Calculated properties

[r2SCAN meta-GGA] SrCu2Sb2 (space group P-3m1): mean atomic volume = 24.7 Å³/atom
[DFT (PBE)] V₂Ti₃Si₃ (space group P6₃/mcm, no. 193): mean atomic volume = 14.4 Å³/atom
[PET-OMat-S (machine-learned potential)] MoNbN₂ (space group P3m1, no. 156): mean atomic volume = 12.7 Å³/atom
[MACE-MPA-0+D3(BJ) (machine-learned potential)] Si2N2O (space group Cmc21): mean atomic volume = 11.9 Å³/atom; vs measured: volume = 11.82 Å³/atom (diffraction)
[DFT (PBE)] BaNi8As4 (space group I4/m): mean atomic volume = 15.1 Å³/atom
[DFT (PBEsol)] FeCrB₈ (space group P2/m, no. 10): mean atomic volume = 7.1 Å³/atom
[PBE+D3(BJ)] CuInF4 (space group C2/m), -1.6% biaxial strain in the (001) plane: mean atomic volume = 14.1 Å³/atom
[DFT (PBE)] VAlC₂ (space group P3m1, no. 156), -1% biaxial strain in the (0001) plane: mean atomic volume = 11.3 Å³/atom
[SevenNet-0+D3(BJ) (machine-learned potential)] Hf₅SiN₈ (space group F4̄3m, no. 216): mean atomic volume = 12.2 Å³/atom
[PET-OMat-S (machine-learned potential)] AgHfTeSe (space group R3m, no. 160), at 8 GPa: mean atomic volume = 21.5 Å³/atom
[DFT (PBEsol)] Si4C3Ge (space group P63mc), -1.5% uniaxial strain along [0001]: mean atomic volume = 12.4 Å³/atom
[DFT (PBE)] MnP4 (space group I4/mmm), started as Immm (remark: not the ground state): mean atomic volume = 15.4 Å³/atom; vs measured: MnP4 (P-1): volume = 14.60 Å³/atom (diffraction)
[DFT (PBE)] ordered MgS₀.₅Te₀.₅ (space group P4/mmm, no. 123): mean atomic volume = 22.5 Å³/atom
[r2SCAN meta-GGA] NbTaHf₆C₈ (space group C2/m, no. 12), -4.5% biaxial strain in the (001) plane: mean atomic volume = 11.3 Å³/atom
[DFT (PBE)] SbNbO₄ (space group Cmmm, no. 65), at 8 GPa: mean atomic volume = 13.3 Å³/atom; vs measured: SbNbO4 (Pna21) at ambient pressure: volume = 13.47 Å³/atom (diffraction)
[spline MEAM (force field)] open-framework silicon (Si24): mean atomic volume = 21.0 Å³/atom; vs measured: Si (Fd-3m): volume = 20.02 Å³/atom (diffraction)
[DFT (PBE)] MgSnN2 (space group P3m1): mean atomic volume = 14.5 Å³/atom
[DFT (PBEsol)] YNi2Si2 (space group I4/mmm): mean atomic volume = 14.6 Å³/atom; vs measured: volume = 14.97 Å³/atom (diffraction)
[SevenNet-l3i5+D3(BJ) (machine-learned potential)] ordered Cd₀.₂₅Zn₀.₇₅Te (space group P3m1, no. 156): mean atomic volume = 29.9 Å³/atom
[MACE-MPA-0 (machine-learned potential)] SnAuLi (space group P6₃/mmc, no. 194): mean atomic volume = 19.6 Å³/atom; vs measured: volume = 19.01 Å³/atom (diffraction)
[DFT (PBEsol)] Ni₂PtCoSi₄ (space group Pm, no. 6), -1% uniaxial strain along [001]: mean atomic volume = 12.5 Å³/atom
[DFT-LDA] Zn₂Sn₃O₅ (space group I4/mmm, no. 139): mean atomic volume = 14.9 Å³/atom
[PET-OMat-S (machine-learned potential)] ZnAu₂SiSe₄ (space group I4̄, no. 82): mean atomic volume = 24.6 Å³/atom
[r2SCAN+rVV10] MoVS₂Se₂ (space group P6̄m2, no. 187), at 4.5 GPa: mean atomic volume = 17.8 Å³/atom
[MACE-MPA-0 (machine-learned potential)] Sn2RuTaO6 (space group Pmm2): mean atomic volume = 13.6 Å³/atom
[DFT (PBEsol)] SiO2 (space group P6322): mean atomic volume = 15.9 Å³/atom; vs measured: SiO2 (P3221): volume = 12.56 Å³/atom (diffraction)
[DFT (PBEsol)] AuTe₂I (space group Pmma, no. 51): mean atomic volume = 29.9 Å³/atom; vs measured: volume = 30.24 Å³/atom (diffraction)
[CHGNet 0.3.0 (machine-learned potential)] Hf₃Ge₂ (space group P4/mbm, no. 127), -1% biaxial strain in the (110) plane: mean atomic volume = 18.9 Å³/atom
[GFN1-xTB (tight binding)] anti-rutile dititanium nitride, -1.5% uniaxial strain along [100]: mean atomic volume = 12.4 Å³/atom; vs measured: unstrained Ti2N (P42/mnm): volume = 12.37 Å³/atom (diffraction)
[DFT (PBE)] ordered HgS₀.₂₅Se₀.₇₅ (space group Cm, no. 8): mean atomic volume = 29.9 Å³/atom
[DFT (PBE)] LaMnO₃ (lanthanum manganite) (space group Pm3̄m, no. 221), at 6 GPa: mean atomic volume = 11.5 Å³/atom; vs measured: LaMnO3 (Pnma) at ambient pressure: volume = 12.12 Å³/atom (diffraction)
[SevenNet-0 (machine-learned potential)] ZrSnPb₂O₆ (space group P4/mmm, no. 123), at 12 GPa: mean atomic volume = 13.5 Å³/atom